Calculated properties

## Co2C in Pnnm, -2.25% uniaxial strain along [100]
PET-OMAD-S (machine-learned potential) results
volume per atom: 8.7 Å³ per atom
expt.: unstrained Co2C (Pnnm): volume = 9.38 Å³/atom (diffraction)

## AgGa3PdRhY3 in P-6, hexagonal
CHGNet 0.3.0 (machine-learned potential) results
volume per atom: 20.5 Å³ per atom